First-principles data

NaLiTa2O6 [R3] was studied in MACE-MPA-0 (machine-learned potential), where its Hill shear modulus equals 70.68 GPa, its Young's modulus (Voigt–Reuss–Hill average) equals 172.7 GPa, its C11 equals 200.6 GPa, its C12 equals 40.99 GPa, its C13 equals 60.74 GPa and its C33 equals 206.3 GPa.
Ge substituting for Sn in Cs2SnI6 [Fm-3m] (1 in 4) was studied in HSE, where its theoretical maximum bandgap in the neighbourhood of the Fermi energy equals 2.388 eV and its theoretical electronic gap between occupied and empty levels equals 0.835 eV.
The (100) face of TaW2Mo2 [C2/m] (12.9 Å slab) was studied in r²SCAN, where its specific surface energy equals 3.66 J m⁻².
The (11-20) face of wurtzite lithium chloride (13.7 Å slab) was studied in GGA-PBE, where its ⟨d_NN⟩ equals 2.350 Å, its geometric slab thickness excluding atomic radii equals 11.92 Å and its min. internuclear distance equals 2.291 Å.
Experiment gives La2NiO4 (P42/ncm) an ordered moment of 1.7 μB (for Ni, roughly). La2NiO4 [Fmmm] was studied in revPBE, where its density of states within about 0.4 eV of the Fermi energy equals 0.384 states/eV per atom, its spin polarization around the Fermi energy equals -68.47 % and its maximum local spin moment equals 1.003 μ_B.
A sheet of graphite (C) [P63/mmc] (1 layer) was studied in LDA, where its cleavage energy equals 0.17 J m⁻².
Within MACE-MPA-0 (machine-learned potential), a 2D sheet of YBi3O4Cl4 (remark: doubtful: the cell and its end members may not have kept one structure) is found to have a mixing energy relative to isostructural BiOCl and YOCl sheets of 0.978 meV atom⁻¹.
Within GGA-PBE, ordered Mg0.8Zn0.2O [R-3m] is found to have a unit cell dimension a of 3.019 Å, a c lattice constant of 36.88 Å, a density ρ of 4.151 g/cc, a ⟨d_NN⟩ of 2.126 Å and an average distance from Zn to its 6 nearest neighbors of 2.165 Å.
Hf2ZrSnO8 [I-42m] was studied in PBE+D3(BJ) (remark: doubtful: the cell and its end members may not have kept one structure), where its mixing enthalpy with respect to I-42m Hf3ZrO8 and I-42m ZrSn3O8 equals -6.904 meV atom⁻¹.
NbW7C8 [Fm-3m] was studied in GGA-PBEsol, where its average volume per atom equals 10.3 Å³ per atom.
Ge9SnSi2 [Cm] was studied in LDA, where its average volume per atom equals 22.5 Å³ per atom.
Within HSEsol, the (010) surface of GeSiO4 [Cmmm] (12.4 Å film) is found to have an IP of 9.07 eV.
Within MACE-MPA-0+D3(BJ) (machine-learned potential), a 2D sheet of Bi3Sb3Se4Te5 [Cm] (thickness 1 layer) is found to have a cleavage energy of 0.42 J m⁻².
The (100) face of VRuN [I-4m2] (4.0 Å slab) was studied in GGA-PBE, where its ⟨d_NN⟩ equals 1.976 Å, its geometric slab thickness excluding atomic radii equals 2.569 Å and its min. internuclear distance equals 1.886 Å.
The (10-10) face of VTaC2 [R-3m] (4.4 Å slab) was studied in LDA, where its vacuum work function equals 4.36 eV.
Within HSE, MnBi2Te4 [R-3m] is found to have a magnetic moment of 0.71 Bohr magnetons per atom.